DFT results

Q: What does HSE give for cubic strontium stannate [Pm-3m, #221] ((111)-plane biaxial strain: +1.5%)?
A: The cell length a is 4.087 angstrom, the density ρ is 6.190 g/cm^3, the average nearest-neighbor distance is 2.208 angstrom, the minimum distance from Sr to its nearest neighbors is 2.865 angstrom, the longest Sr–neighbour distance in the first coordination sphere is 2.914 angstrom and the strain along the (111) plane normal is -1.034 %.
As measured, unstrained SrSnO3 (orthorhombic, Pnma) has a density of 6.56 g/cm³ (powder, X-ray density).

Q: What does r²SCAN give for Zr6In2N [P4/mmm] (-1% uniaxial strain along [110])?
A: The cell length a is 4.476 angstrom, the c-axis length is 9.034 angstrom, the density ρ is 7.258 g/cm^3, the average nearest-neighbor distance is 2.657 angstrom, the minimum distance from Zr to its nearest neighbors is 2.238 angstrom and the longest Zr–neighbour distance in the first coordination sphere is 3.185 angstrom.

Q: What does GGA-PBEsol give for Co5Pd2 [Immm] (no spin)?
A: The cell length a is 2.536 angstrom, the unit cell dimension b is 3.382 angstrom, the c-axis length is 18.47 angstrom, the density ρ is 10.64 g/cm^3 and the average nearest-neighbor distance is 2.405 angstrom.

Q: What does r2SCAN+rVV10 give for GaSbSe [Cm, #8]?
A: The cell length a is 15.57 angstrom, the unit cell dimension b is 3.906 angstrom, the c-axis length is 6.315 angstrom, the density ρ is 5.096 g/cm^3, the average nearest-neighbor distance is 2.514 angstrom and the cell angle beta (conventional cell) is 113.4 °.

Task: estimate the r²SCAN result for In5P4Sb [I-4m2, #119] (+1.5% [001] uniaxial strain).
Answer: cell length a 4.248 angstrom, c-axis length 30.57 angstrom, density ρ 4.934 g/cm^3, average nearest-neighbor distance 2.599 angstrom, minimum distance from Sb to its nearest neighbors 2.775 angstrom and longest Sb–neighbour distance in the first coordination sphere 2.775 angstrom

Task: estimate the r²SCAN result for Ag2CuIn2 [C2/m, #12] ((010)-plane biaxial strain: +3%).
Answer: cell length a 11.23 angstrom, unit cell dimension b 2.946 angstrom, c-axis length 7.462 angstrom, density ρ 8.750 g/cm^3, average nearest-neighbor distance 2.720 angstrom and minimum distance from Cu to its nearest neighbors 2.700 angstrom

Task: estimate the GGA-PBEsol result for La3FeGaS7 [P6_3, #173] (spin-unpolarized).
Answer: cell length a 9.738 angstrom, c-axis length 6.238 angstrom, density ρ 4.971 g/cm^3 and average nearest-neighbor distance 2.424 angstrom
As measured, La3FeGaS7 (P63) has a = 10.18, c = 6.022 Å (173 K, X-ray diffraction).

Task: estimate the r²SCAN result for Pb5STe4 [R-3m].
Answer: cell length a 4.541 angstrom, c-axis length 55.54 angstrom, density ρ 7.929 g/cm^3 and average nearest-neighbor distance 3.190 angstrom

Q: What does HSE give for CuGa2PS2 [I-4m2, #119] (+3% [001] uniaxial strain)?
A: The cell length a is 3.755 angstrom, the c-axis length is 16.74 angstrom, the density ρ is 4.194 g/cm^3, the average nearest-neighbor distance is 2.333 angstrom, the minimum distance from S to its nearest neighbors is 2.327 angstrom and the longest S–neighbour distance in the first coordination sphere is 2.343 angstrom.

Q: What does r²SCAN give for Pt3Ni5 [R3m, #160] (ferromagnetic configuration)?
A: The cell length a is 2.658 angstrom, the c-axis length is 50.32 angstrom, the density ρ is 14.22 g/cm^3 and the average nearest-neighbor distance is 2.531 angstrom.

Task: estimate the r²SCAN result for Sc6CN2 [C2/m, #12].
Answer: cell length a 14.28 angstrom, unit cell dimension b 3.257 angstrom, c-axis length 6.569 angstrom, density ρ 3.470 g/cm^3, average nearest-neighbor distance 2.233 angstrom and cell angle beta (conventional cell) 104.1 °

Task: estimate the rVV10 result for C6H5ClN2O2 [Pc] (at 2 GPa).
Answer: cell length a 10.59 angstrom, unit cell dimension b 3.473 angstrom, c-axis length 16.66 angstrom, density ρ 1.879 g/cm^3, average nearest-neighbor distance 1.202 angstrom and minimum distance from O to its nearest neighbors 1.257 angstrom
In the lab, C6H5ClN2O2 (Pc) shows a = 11.272, b = 3.802, c = 17.016 Å (single crystal, 293 K, single-crystal diffraction, on the paper's own axes).